Calculated properties

According to HSE06, defect chalcopyrite cadmium indium telluride (+1.6% strain along [001], no Poisson relaxation) has a calculated minimum direct energy gap of 1.541 eV. As measured, unstrained CdIn2Te4 (I-4) has a smallest direct gap of 1.25 eV. According to PBE, Ba2ZrTiO6 (space group P4/mmm) (started as Pmm2) has a calculated minimum direct energy gap of 2.315 eV. At the HSE06@PBE level, tetragonal ordered Ga₀.₈Al₀.₂P (space group I4̄) (in the Ga₄AlAs₅ lattice) shows a calculated minimum direct energy gap of 1.937 eV. According to HSE06@PBE, trigonal Sn₃S₅Se (space group P3m1) (+1.5% axial strain in the [0001] direction) has a calculated minimum direct energy gap of 1.944 eV. According to RPBE, orthorhombic In₂BSbAs₂ (space group Imm2) ((001) plane strained biaxially by -2.25%) has a calculated minimum direct energy gap of 0.203 eV. At the HSE06@PBE level, monoclinic lutetium tantalate (space group P2₁) shows a calculated minimum direct energy gap of 5.369 eV. According to PBE0, tetragonal perovskite strontium hafnate has a calculated minimum direct energy gap of 6.522 eV. Measurements on SrHfO3 (Pnma) find a band gap of 6.1 eV (film, spectroscopic ellipsometry). According to PBEsol, lithium niobite (LiNbO₂) (-1.2% axial strain in the [0001] direction) has a calculated minimum direct energy gap of 1.641 eV.